Calculated properties

B20 chromium monosilicide; PBE+D3; unit-cell parameter a 4.541 Å [experiment: a = 4.629 Å (cubic B20, X-ray diffraction)]
orthorhombic calcium tantalum oxynitride (CaTaO₂N) (Pmc2₁); r2SCAN+D3; V/N 12.1 Å³/atom
rock-salt CsF (Fm-3m); RPBE; total (electronic + ionic) dielectric constant 15.8 [experiment: static permittivity 8.08 (290 K)]
beta-gallium(II) sulfide; vdW-DF3-opt2; C33 40.2 GPa; C44 10.9 GPa; C66 40.9 GPa [experiment: C33 38 GPa (Brillouin scattering by Polian et al.), C44 8.1 GPa (β, single crystal, Brillouin scattering), C66 44.3 GPa (Brillouin scattering by Polian et al.)]
Cu2NiSn (Fm-3m); DFT-r2SCAN; energy of cohesion 3.85 eV atom⁻¹
hexagonal magnesium diboride; MS2; longitudinal sound velocity 10.9 km/s; transverse sound velocity v_t 6.81 km/s; Debye temperature (Θ_D) 1027 K [experiment: Debye temperature 750 K (AlB2 type, calorimetric, specific heat)]
double perovskite Sr₂InNbO₆ (P2₁/c); r2SCANh; calculated minimum direct energy gap 5.30 eV
monoclinic W₁₀O₂₉ (P2/m); PET-OMATPES (a learned potential that was trained on r2SCAN), at its own relaxed structure and not DFT's; V/N 13.9 Å³/atom [experiment: volume 13.67 Å³/atom (diffraction)]
orthorhombic potassium triniobate (KNb₃O₈) (Cmcm), using the r²SCAN-relaxed structure; r2SCAN0; calculated energy gap 5.21 eV [experiment: optical gap 3.06 eV (solid-state synthesis, photocatalyst powder)]
zinc-blende AlAs (F-43m); B3LYP; polycrystalline shear modulus G 46.1 GPa; isotropic Young's modulus 113 GPa; isotropic Poisson's ratio 0.227; C11 112 GPa; C12 47.3 GPa; C13 47.3 GPa [experiment: shear modulus 42.4 GPa, Young's modulus 116 GPa, Poisson's ratio 0.26 (zincblende), C11 120.5 GPa (cubic, 298 K), C12 57.5 GPa (zincblende)]
SmCrO3 (Pnma); BEEF-vdW; formation energy per atom -2.81 eV atom⁻¹
titanium tin carbide MAX phase (P6₃/mmc); optB88-vdW; C33 262 GPa; C44 93.8 GPa; C66 88.1 GPa
cubic TiRh₃ (Pm3̄m); r2SCAN+rVV10; longitudinal sound velocity 6.51 km/s; transverse sound velocity v_t 3.67 km/s; Debye temperature (Θ_D) 502 K [experiment: Debye temperature 526 K (calorimetric)]
mullite-type Bi₂Ga₄O₉; DFT-r2SCAN; energy of cohesion 4.57 eV atom⁻¹
cubic barium (Ba) (Im3̄m); optB88-vdW; unit-cell parameter a 4.903 Å [experiment: a = 5.025 Å (293 K)]
monoclinic SrHI₃O₉ (P2₁/c); vdW-DF2; formation energy per atom -0.96 eV atom⁻¹